{"compound": "ordered Hg0.5Cd0.5C2N2S2", "space_group": "I-4", "system": "ε_[100] = +1.5%, uniaxial", "method": "DFT-LDA", "computed lowest direct band-gap energy E_dir [eV]": 2.520, "measured": "unstrained Hg0.5Cd0.5C2N2S2 (I-4): band gap 3.27 eV"}
{"compound": "ordered In0.25Ga0.75P0.75As0.25", "space_group": "P3m1", "method": "hybrid DFT (HSE06)", "computed lowest direct band-gap energy E_dir [eV]": 1.458}
{"compound": "SiCN2", "space_group": "Pmn2_1", "system": "biaxially strained by +3% in the (001) plane", "method": "hybrid DFT (HSE06)", "computed lowest direct band-gap energy E_dir [eV]": 3.113}
{"compound": "Zn2CdS3", "space_group": "Cc", "system": "at a pressure of 8 GPa", "method": "BEEF-vdW", "computed lowest direct band-gap energy E_dir [eV]": 2.022}
{"compound": "Ga2AlSb3", "space_group": "P63mc", "method": "TASK", "computed lowest direct band-gap energy E_dir [eV]": 0.935}
{"compound": "SiO2", "space_group": "C2221", "method": "PBEsol0", "computed lowest direct band-gap energy E_dir [eV]": 8.230, "measured": "SiO2 (P42/mnm): optical gap 8.75 eV (single crystal, 290 K, optical absorption threshold)"}
{"compound": "SnMgSe3", "space_group": "R-3", "method": "N12-SX", "computed lowest direct band-gap energy E_dir [eV]": 1.131}
{"compound": "ordered In0.4Al0.6As0.8Sb0.2", "space_group": "R3m", "method": "LAK", "computed lowest direct band-gap energy E_dir [eV]": 1.139}
{"compound": "wolframite-type TaScO4", "method": "HSE12s+SOC", "computed lowest direct band-gap energy E_dir [eV]": 6.199}
{"compound": "V2HfSe4", "space_group": "Imma", "method": "DFT (r2SCAN)", "computed lowest direct band-gap energy E_dir [eV]": 0.645}
{"compound": "ZnMoO4", "space_group": "I41/a", "method": "hybrid DFT (HSE06)", "computed lowest direct band-gap energy E_dir [eV]": 3.199, "measured": "ZnMoO4 (wolframite, P2/c): band gap 3.22 eV"}
{"compound": "ordered AlTe0.25Se0.25S0.5", "space_group": "R3m", "system": "at a pressure of 2 GPa", "method": "rVV10", "computed lowest direct band-gap energy E_dir [eV]": 1.022}
{"compound": "ordered CdI1.5Cl1.5", "space_group": "C2", "system": "biaxially strained by +3% in the (001) plane", "method": "sX-LDA", "computed lowest direct band-gap energy E_dir [eV]": 3.163}
{"compound": "B1 MgSe", "system": "biaxially strained by -3% in the (001) plane", "method": "TASK", "computed lowest direct band-gap energy E_dir [eV]": 5.313, "measured": "unstrained MgSe (zinc blende, F-43m): band gap 4.05 eV (300 K)"}
{"compound": "NiPtTi2Ge2", "space_group": "R3m", "system": "ε_[0001] = +2%, uniaxial", "method": "DD-r2SCANH", "computed lowest direct band-gap energy E_dir [eV]": 1.524}
{"compound": "LiO", "space_group": "P42/mnm", "system": "at 5 GPa", "method": "hybrid DFT (HSE06)", "computed lowest direct band-gap energy E_dir [eV]": 5.998, "measured": "LiO (P63/mmc) at ambient pressure: optical gap 3.0 eV (powder, 295 K, UV/Vis diffuse reflectance)"}
{"compound": "scheelite-type VYO4", "system": "biaxially strained by -2% in the (100) plane", "method": "DFT (PBEsol)", "computed lowest direct band-gap energy E_dir [eV]": 2.698, "measured": "unstrained VYO4 (zircon, I41/amd): band gap 3.8 eV (single crystal, optical absorption and reflectance)"}
{"compound": "KBO2", "space_group": "I-42d", "method": "DFT (r2SCAN)", "computed lowest direct band-gap energy E_dir [eV]": 7.319}
{"compound": "ordered In0.5Al0.5P0.25As0.75", "space_group": "R3m", "system": "shear strain of +3.38% between the [1-100] and [11-20] directions", "method": "hybrid DFT (HSE06)", "computed lowest direct band-gap energy E_dir [eV]": 1.370, "E_strained − E_unstrained [meV atom⁻¹]": 3.661, "shear stress [GPa]": 1.390}
{"compound": "ordered CuInS1.5Te0.5", "space_group": "C2", "system": "shear strain of +3.6% between the [100] and [010] directions", "method": "M05-2X", "computed lowest direct band-gap energy E_dir [eV]": 3.562}
{"compound": "GeSi7", "space_group": "P3m1", "method": "r2SCAN+SOC", "computed lowest direct band-gap energy E_dir [eV]": 1.149}
{"compound": "Sr2ZnO2ClBr", "space_group": "I4mm", "method": "hybrid DFT (HSE06)", "computed lowest direct band-gap energy E_dir [eV]": 4.886, "hole effective mass (harmonic mean over directions) [m_0]": 0.691}
{"compound": "TlY2CsSe4", "space_group": "P-6m2", "system": "ε_[0001] = -0.5%, uniaxial", "method": "M06-SX", "computed lowest direct band-gap energy E_dir [eV]": 3.038}
{"compound": "NbBaNO2", "space_group": "P4mm", "method": "TPSSh", "computed lowest direct band-gap energy E_dir [eV]": 2.747}
{"compound": "BiSbOS2", "space_group": "P4/nmm", "method": "HSE06+D3(BJ)", "computed lowest direct band-gap energy E_dir [eV]": 0.539}
{"compound": "VNa2KO4", "space_group": "I-42m", "system": "at a pressure of 5 GPa", "method": "DFT (r2SCAN)", "computed lowest direct band-gap energy E_dir [eV]": 4.346}
{"compound": "Mg2CdSTe2", "space_group": "C222", "method": "HISS", "computed lowest direct band-gap energy E_dir [eV]": 1.843, "hole effective mass (harmonic mean over directions) [m_0]": 0.442}
{"compound": "PbMgP2O8", "space_group": "C2/m", "system": "cell parameters taken from MgSnP2O8", "method": "hybrid DFT (HSE06)", "computed lowest direct band-gap energy E_dir [eV]": 2.946}
{"compound": "PbRhZrLi", "space_group": "F-43m", "method": "DFT (PBEsol)", "computed lowest direct band-gap energy E_dir [eV]": 1.808}
{"compound": "ordered Sn0.25Ge0.25Si0.5O2", "space_group": "Immm", "method": "DFT (PBEsol)", "computed lowest direct band-gap energy E_dir [eV]": 2.450}
{"compound": "Zn2CdBeTe4", "space_group": "R3m", "method": "DFT (PBEsol)", "computed lowest direct band-gap energy E_dir [eV]": 1.091}
{"compound": "Al2InPAs2", "space_group": "I-4m2", "method": "GW (G0W0@PBE)", "computed lowest direct band-gap energy E_dir [eV]": 1.970}